Calculated properties

H<sub>2</sub>MnO<sub>2</sub>, neutral vacancy on the Mn sublattice in a sheet, supercell size: 35 atoms by DFT (PBEsol) (remark: not the ground state) => ionization energy 2.69 eV
Al<sub>2</sub>O<sub>3</sub> [R3m, #160], (11-20) surface, 6.0 Å slab by r2SCAN meta-GGA => ionization energy 6.92 eV
La<sub>2</sub>ScFeO<sub>6</sub> [P-6m2, #187], (11-20) surface, 3.8 Å slab by DFT (PBE) (remark: not the ground state) => ionization energy 3.38 eV
beta-Sn<sub>3</sub>N<sub>4</sub>, (0001) surface, 6.9 Å slab by DFT (PBEsol) => ionization energy 5.86 eV; vs lab value: Sn3N4 (Fd-3m): ionisation energy 5.9 eV (film)